Q: What does HSE06 give for Al3BAs4 (Pmm2) (on the lattice of Al3BP4)?
A: The computed direct band gap is 1.221 eV.

Q: What does r²SCAN+D3(BJ)-ATM give for CuZn2AlS4 (I-42m)?
A: The V/N is 18.8 Å³ per atom.

Q: What does AM05 give for CaAl2Te4 (Cccm) (remark: doubtful)?
A: The direction-averaged hole mass m_h (harmonic mean) is 0.475 m_0.

Q: What does r²SCAN+D3(BJ)-ATM give for Mg2TeO5 (No. 63) (remark: without LO-TO splitting)?
A: The highest-frequency Γ mode without LO–TO splitting is 859 cm^-1.

Q: What does r²SCAN+SOC give for trimolybdenum phosphide (Mo3P) (No. 223)?
A: The V/N is 14.3 Å³ per atom.
In experiments on Mo3P (I-42m), the volume is 14.46 Å³/atom (173 K, diffraction).

Task: estimate the r2SCAN result for dipotassium tetrabromopalladate (K2PdBr4) (No. 139).
Answer: E_f -1.45 eV per atom
Measurements on K2PdBr4 (P4/mmm) find a formation enthalpy of -938.1 kJ/mol, or -1.389 eV/atom (298 K).

Task: estimate the r2SCAN result for BaSr3Mg2P4 (No. 8).
Answer: crystallographic density D_x 3.408 g/cc, mean nearest-neighbour distance 2.793 Å, unit-cell edge length a 16.30 Å, cell parameter along the b axis 4.352 Å, c lattice constant 7.870 Å and conventional unit-cell parameter β 90.83 deg

Task: estimate the r2SCAN result for MgCdPd3Si (R3m).
Answer: V/N 16.2 Å³ per atom

Q: What does HSE03 give for MgAgGaTe3 (Cm)?
A: The Debye temperature from elastic constants is 181.7 K.

Q: What does rSCAN give for Ta5NbS6 (P-31m) (remark: doubtful: it includes the strain energy of another functional's geometry)?
A: The alloy formation enthalpy from the P63/mmc parent compounds NbS and TaS is -0.192 meV/atom.

Q: What does PET-MAD-S 1.6 (machine-learned potential) give for Rh7Sn (No. 225) (remark: without LO-TO splitting)?
A: The highest-frequency Γ mode without LO–TO splitting is 246 cm^-1.

Q: What does r2SCAN give for A15 Mo3Sn (Pm-3n) (-3% biaxial strain in the (001) plane) (remark: without LO-TO splitting)?
A: The highest-frequency Γ mode without LO–TO splitting is 276 cm^-1.

Q: What does PBEsol give for CsBaAs (No. 129)?
A: The lowest ω_opt(Γ) (< 0 if imaginary) is 35.22 cm^-1.

Task: estimate the r2SCAN result for AgPbSb (No. 216).
Answer: longitudinal sound speed in the polycrystalline material 2.989 km/s, transverse elastic wave velocity in the polycrystal 1.293 km/s and Debye temperature from elastic constants 144.0 K

Q: What does r2SCAN give for diindium selenide (In2Se) (No. 164)?
A: The mean density of states in a window of roughly ±0.2 eV centred on E_F is 0.283 states/eV per atom and the mean carrier speed at the Fermi energy is 8.201 10⁵ m/s.

Q: What does MACE-MPA-0 (machine-learned potential) give for LiGeSb (No. 186)?
A: The V/N is 24.3 Å³ per atom.

Task: estimate the HSE12s result for HfZrTi2P2 (No. 107).
Answer: V/N 16.1 Å³ per atom

Q: What does GW (G0W0@r²SCAN) give for SrMg2Bi2 (No. 139) (+2% biaxial strain in the (001) plane) (remark: doubtful: the step to a band edge, which was taken from another method's bands, may not hold here)?
A: The computed direct band gap is 0.524 eV.

Q: What does r²SCAN+rVV10 give for MgAs2 (I4122)?
A: The direction-averaged hole mass m_h (harmonic mean) is 0.317 m_0.

Q: What does PBEsol give for Rb2TlPO4 (I-42m)?
A: The lowest ω_opt(Γ) (< 0 if imaginary) is -47.84 cm^-1, the ε_∞ (isotropic average) is 3.361, the long-wavelength refractive index n_∞ averaged over polarisation directions is 1.833 and the double refraction (n_e − n_o) is 0.146.

Task: estimate the PET-MAD-S 1.6 (machine-learned potential) result for BaY2ZnSe5 (I4/mcm).
Answer: lowest ω_opt(Γ) (< 0 if imaginary) 55.71 cm^-1

Task: estimate the HSE12s result for YAg2GaS4 (No. 82).
Answer: V/N 24.4 Å³ per atom

Q: What does HSE06 give for Mg3HgSe4 (Pm-3m)?
A: The longitudinal sound speed in the polycrystalline material is 4.524 km/s, the transverse elastic wave velocity in the polycrystal is 2.541 km/s and the Debye temperature from elastic constants is 303.1 K.

Task: estimate the r2SCAN result for MnSnAl (No. 131) (remark: doubtful).
Answer: E_f 0.00 eV per atom